Simulation summary

r²SCAN+rVV10 run on trigonal Rb2SnAs2O6 (space group P-3m1, trigonal) finished: atomic volume = 16.3 Å³ per atom
r²SCAN+rVV10 run on monoclinic Pt-Cu compound Pt7Cu5 (space group C2/m, monoclinic) finished: formation energy = -0.15 eV atom⁻¹
r²SCAN run on lacunar spinel AlMo4S8 (space group F-43m, cubic) finished: atomic volume = 18.0 Å³ per atom [expt.: volume 17.65 Å³/atom (diffraction)]
r²SCAN run on tetragonal AgCd2InSe4 (silver cadmium indium selenide) (space group I-42m, tetragonal) finished: LTC in the direction of easiest heat flow at 300 K from the phonon Boltzmann equation at the r2SCAN level = 2.04 W/mK